crystal	symmetry	case	theory	volume [Å³/atom]	observed
ruthenium (Ru)	-	under biaxial strain of -1% in the (0001) plane	PET-OMat-S (machine-learned potential)	14	unstrained Ru (P63/mmc): volume = 13.57 Å³/atom (diffraction)
ordered Ga0.5Al0.5Sb	P3m1	under biaxial strain of -4.5% in the (11-20) plane	DFT (PBE)	28	-